| formula | space group | system | lab value | method | remark | result |
|---|---|---|---|---|---|---|
| VPtSe4 | No. 12 | - | - | N12 | - | net magnetic moment 0.20 μB/atom |
| magnesium silicon nitride | No. 187 | - | - | r2SCAN+D3(BJ) | - | density of states within about 0.2 eV of the Fermi level 0.541 states/eV per atom; mean Fermi velocity 1.929 10⁵ m/s |
| ZrV2N | Cmmm | - | - | HSE06 hybrid DFT | - | density of states within about 0.2 eV of the Fermi level 0.553 states/eV per atom; mean Fermi velocity 4.582 10⁵ m/s |
| RbNbBr3 | No. 194 | - | - | DFT (PBEsol) | doubtful: a missing or small moment may come from starting with too little spin, or none | density of states within about 0.2 eV of the Fermi level 0.128 states/eV per atom |
| Sc2Rh4ZnAl | P4/mmm | - | - | DFT (PBEsol) | - | bulk modulus 177 GPa |
| BeAg2SiS4 | No. 5 | I-4 order | - | HSE06 hybrid DFT | - | calculated band gap 3.43 eV |
| AgTeS2 | No. 31 | +2% biaxial strain in the (010) plane, other dimensions held | - | r2SCAN meta-GGA | doubtful: the average over energy may be far from the value at the Fermi level itself, and can even change the other way | density of states within about 0.2 eV of the Fermi level 0.169 states/eV per atom |
| Sr2ZrPbO6 | No. 53 | - | - | DFT (PBEsol) | doubtful | static dielectric constant 38.1 |
| HfFeBC | No. 129 | +3% biaxial strain in the (001) plane | - | r2SCAN meta-GGA | not the ground state | net magnetic moment 0.40 μB/atom |
| Zr3TiO8 | No. 215 | at 5 GPa | - | evGW@r2SCAN | - | calculated smallest direct gap 6.231 eV |
| MnPd6Au2 | C2/m | - | - | MACE-MPA-0 (machine-learned potential) | without LO-TO splitting | highest zone-center phonon frequency 171 cm-1 |
| copper(I) perrhenate | No. 110 | - | bulk modulus = 26 GPa (295 K, synchrotron X-ray diffraction in a diamond anvil cell with helium) | MACE-MPA-0+D3(BJ) (machine-learned potential) | - | bulk modulus 41 GPa |
| BiSb5Se6Te3 | P3m1 | - | - | optB88-vdW | doubtful | hole mass (harmonic mean over directions) 0.506 m_e |
| TaCu2 | No. 227 | - | - | r2SCAN meta-GGA | - | density 12.62 g/cm³; mean distance to the nearest neighbour 2.568 Å; lattice constant a 6.869 Å; mean distance from the Cu site to its 6 nearest neighbours 2.429 Å |
| MnZr3O8 | No. 166 | on the lattice of MnRh3O8 | - | HSE06 hybrid DFT | - | largest spin moment on one atom 2.929 μB; median energy of the optical transitions 9.400 eV |
| fcc tantalum metal | - | - | Ta (phase not stated): band gap = 0 eV (a metal, no gap) | DFT (PBEsol) | - | calculated band gap 0.00 eV |
| La3Si2 | No. 127 | on the lattice of Pu3Si2 | - | N12 | - | density of states within about 0.2 eV of the Fermi level 0.987 states/eV per atom |
| B1 aluminum nitride | - | - | AlN (F-43m): smallest direct gap = 5.93 eV (film, spectroscopic ellipsometry) | HSE06 hybrid DFT | - | calculated smallest direct gap 7.365 eV; hole mass (harmonic mean over directions) 0.558 m_e |
| Al2PAs | No. 31 | -1.2% uniaxial strain along [010] | - | MACE-MPA-0 (machine-learned potential) | - | volume 22.0 Å³/atom |
| V2Pt3 | No. 71 | - | - | DFT (PBEsol) | - | density of states within about 0.2 eV of the Fermi level 0.816 states/eV per atom |
| NiAg2Cu2Ir2 | No. 1 | Cm order with 46% unlike pairs | - | DFT (PBEsol) | - | volume 13.6 Å³/atom |
| PdAu2In6 | No. 12 | Immm order | - | r2SCAN meta-GGA | - | density of states within about 0.4 eV of the Fermi level 0.331 states/eV per atom |
| V5InC2 | No. 71 | - | - | PET-OMat-S (machine-learned potential) | - | shear modulus (Hill average) 74.70 GPa; Young's modulus (Hill average) 196.2 GPa; Poisson's ratio (Hill average) 0.313; longitudinal speed of sound in a polycrystal 6.435 km/s; transverse speed of sound in a polycrystal 3.355 km/s; elastic Debye temperature 484.0 K |
| Hf8SiC3 | R-3m | - | - | r2SCAN+rVV10 | - | calculated band gap 0.00 eV |
| La2PbI2 | No. 166 | +1% biaxial strain in the (001) plane, other dimensions held | - | r2SCAN+D3(BJ) | - | mean electron effective mass 0.45 m_e |
| KSc2Br6 | No. 162 | - | - | DFT (PBEsol) | - | density of states within about 0.2 eV of the Fermi level 1.006 states/eV per atom |
| Ta5Fe | No. 123 | - | - | EAM (force field) | without LO-TO splitting | highest zone-center phonon frequency 198 cm-1 |
| Ga3AlN2As2 | Pm | +2% biaxial strain in the (001) plane | - | r2SCAN meta-GGA | - | lattice constant a 5.044 Å; lattice constant b 3.665 Å; lattice constant c 7.238 Å; density 5.138 g/cm³; mean distance to the nearest neighbour 2.060 Å; shortest distance from As to its first shell of neighbours 2.388 Å |
| pyrochlore Lu2V2O7 | - | at 8 GPa | Lu2V2O7 (pyrochlore, Fd-3m) at ambient pressure: saturation moment per atom = 0.169 μB (4.2 K) | r2SCAN meta-GGA | - | net magnetic moment 0.18 μB/atom |
| FrKMnF5 | No. 47 | - | - | HSE06 hybrid DFT | doubtful | mean electron effective mass 8.28 m_e |
| BaRu2Ga5 | No. 71 | -0.5% biaxial strain in the (001) plane | - | DFT (PBEsol) | - | density of states within about 0.2 eV of the Fermi level 0.589 states/eV per atom; energy relative to the unstrained cell 0.397 meV/atom; mean in-plane stress, positive in tension -0.670 GPa |
| delafossite ScCuO2 | No. 166 | - | volume = 12.75 Å³/atom (diffraction) | PBEsol+U | - | volume 12.6 Å³/atom |